formula, space group, system, theory, result, measured
LaSbSe, "P4/nmm, #129", -, r2SCAN+rVV10, calculated band gap 0.00 eV, -
Ag3F8, "P-1, #2", -, r²SCAN, volumetric mass density 4.75 g/cm^3; ΔE vs. competing phases 11 meV atom⁻¹; energy of cohesion 2.63 eV/atom, -
PtCo7, "P-6m2, #187", -, PBE, heat of formation -0.03 eV/atom, -
LuFe4Hf3O12, P21/m, -, r2SCAN+U, volume 10.5 Å^3/atom, -
TaTlS3, "Pnma, #62", -, r²SCAN, volumetric mass density 6.73 g/cm^3; ΔE vs. competing phases -32 meV atom⁻¹; energy of cohesion 4.74 eV/atom, -
antifluorite sodium selenide, "Fm-3m, #225", NSP calculation, r²SCAN, volume 26.0 Å^3/atom, Na2Se (Fm-3m): volume = 26.31 Å³/atom (diffraction)
Ti2VAl, Fm-3m, -, r²SCAN, magnetization M 0.44 μ_B/atom, -
Ni3CoCa2, "R-3m, #166", -, r²SCAN, volumetric mass density 5.69 g/cm^3; ΔE vs. competing phases 51 meV atom⁻¹; energy of cohesion 3.86 eV/atom; density of states at the Fermi level 0.62 per eV per atom, -
potassium chromium disulfide (KCrS2), "Fd-3m, #227", -, PBE, volumetric mass density 3.17 g/cm^3; ΔE vs. competing phases 91 meV atom⁻¹; energy of cohesion 3.64 eV/atom, -
ordered Ba0.5Sr0.5O, "P-6m2, #187", -, HSEsol, magnetization M 0.00 μ_B/atom, -
IrMg2H5, "P4/nmm, #129", -, HSE06, calculated band gap 1.34 eV, -
Mg8O9H2, "Cm, #8", -, r2SCAN+rVV10, heat of formation -2.66 eV/atom, -